1T-HfS₂, at a (0001) biaxial strain of -3%
functional: PBE
computed widest DOS gap near the Fermi level E_F: 0.637 eV
computed energy gap between occupied and unoccupied states: 0.637 eV
lab value: unstrained HfS2 (1T layered, P-3m1): band gap 2.0 eV

rhombohedral DyLuZn₁₇ (R3m)
functional: PBEsol
net spin moment: 0.25 μB/atom

InSb, (110) film, about 11 Å thick, with P for the outermost Sb
functional: LDA
conduction band minimum below the vacuum level: 4.60 eV

orthorhombic InSe (Pnnm)
functional: r²SCAN+D3(BJ)
ΔH_f: -0.65 eV atom⁻¹
lab value: InSe (phase not stated): formation enthalpy -28.2 kcal/mol (298 K, combustion calorimetry)

orthorhombic Cd₂SSeTe₂Zn₂ (Pmm2)
functional: MACE-MPA-0 (machine-learned potential)
v_t (polycrystal): 1.815 km/s
θ_D from the mean sound velocity: 197.6 K

alpha-Si₂W
functional: optB86b-vdW
density of states within about 0.4 eV of the Fermi energy: 0.138 states/eV per atom

tetragonal CuLaOSe (P4/nmm), neutral point defect Cu_{Se}, relative to the pure elements, supercell of 32 atoms
functional: PBEsol
E_f: 3.55 eV

monoclinic MoSSe (Cm), two-dimensional (2D) nanosheet, 2-layer stack
functional: HSE06@PBE
conduction band minimum below the vacuum level: 3.78 eV

trigonal AsGe₂SbTe₅ (P3m1), neutral point defect V_{Ge} (site 2 of 2), relative to the pure elements, supercell of 36 atoms
functional: rev-vdW-DF2
E_f: 0.41 eV

tetragonal Ga₂Te₅ (I4/m), (100)-oriented surface, thickness t = 11.8 Å
functional: r²SCAN+D3(BJ)
computed smallest direct gap: 1.318 eV
lab value: Ga2Te5 (I4/m): smallest direct gap 1.36 eV (film, optical absorption corrected for scattering)

rhombohedral CHf₂NZr (R3m), (11-20)-oriented surface, thickness t = 6.5 Å
functional: PBEsol
specific surface energy: 2.79 J m⁻²

monoclinic C₅Hf₄Ti₄ (C2/m)
functional: r2SCAN
density: 8.970 g/cm³
average nearest-neighbor distance: 2.173 Å
lattice parameter a: 10.99 Å
lattice constant b: 6.305 Å
lattice parameter c: 6.242 Å
conventional-cell β: 124.3 degrees

Se₂W, two-dimensional (2D) nanosheet
functional: PBEsol
conduction band minimum below the vacuum level: 3.46 eV

monoclinic Cu₂O₄Pd (C2/c)
functional: PBEsol
lattice parameter a: 7.540 Å
lattice constant b: 10.10 Å
lattice parameter c: 5.332 Å

Na2LiSbO4 (P-6m2), (11-20) surface, 3.6 Å film
functional: PBEsol
average nearest-neighbor distance: 1.990 Å
geometric slab thickness excluding atomic radii: 3.320 Å
minimum distance between any two atoms: 1.847 Å

tetragonal Ga₃Na₂ (I4/mmm)
functional: r2SCAN
cell volume per atom: 23.0 Å^3/atom